[r2SCAN, Reuss's bound at 300 K] TaMo₃Ga₂C₂ (No. 156): Reuss bulk modulus KR at 300 K (r2SCAN) = 193.4 GPa
[r2SCAN+rVV10] Rb₂SiP₂ (No. 72), (010) surface plane: γ_surf = 0.26 J/m²
[HSE] ordered In₀.₅Al₀.₅Se (No. 140), temperature: 300: relative contribution of four-phonon processes to the scattering of heat-carrying modes at 300 K, from the Boltzmann transport equation with HSE06 = 27.6 %, phonon MFP at 50% of cumulative κL at 300 K from the HSE06 Boltzmann transport equation = 4.7 nm
[r²SCAN] Fe₄AlGe (No. 12): heat of formation = -0.11 eV/atom
[r²SCAN] B2 RhGa (Pm-3m): net magnetic moment μ = 0.00 μB/atom
[r2SCAN+U] AgUF6 (P42/mcm): heat of formation = -3.13 eV/atom
[r²SCAN] Zr₆Pb₂O (No. 128), (101) surface plane: work function φ = 3.95 eV
[r2SCAN+U] Li₃NiFe₄O₈ (No. 12): net magnetic moment μ = 0.69 μB/atom
[r²SCAN] Ba₃HfTa₄O₁₅ (No. 7), (111) surface plane: γ_surf = 1.21 J/m²
[vdW-DF3-opt2] TiN: density ρ = 5.46 g cm⁻³, decomposition energy ΔEd (compound minus competing phases) = -77 meV/atom, D(EF) = 0.42 per eV per atom [observed: density 5.43 g/cm³ (theoretical (fully dense) value)]
[r2SCAN+rVV10] Ag₂HgSnSeS₃ (No. 8): bulk modulus B0 = 51 GPa
[derived from displacements and Berry phases for the dielectric response (r2SCAN+U)] Pr₂NiMnO₆ (No. 14): average frequency ω_avg of the polar lattice vibrations = 230 cm^-1
[r²SCAN] CuMg₂V₂O₈ (No. 14) (remark: without LO-TO splitting): top zone-centre optical mode = 931 cm^-1
[r²SCAN] Ir3Cu (Pm-3m), (221) surface: γ_surf = 2.20 J/m²
[HSE] wolframite InTaO₄ (No. 13) (remark: without LO-TO splitting): top zone-centre optical mode = 831 cm^-1 [observed: highest zone-centre phonon 829 cm⁻¹ (powder, Raman scattering)]
[Meep, on r2SCAN+rVV10] Sc₄SbTe₃ (No. 139): wire-grid extinction ratio (ER) at λ = 365 nm = 19.5 dB, wire-grid polarizer transmittance at 365 nm = 69 %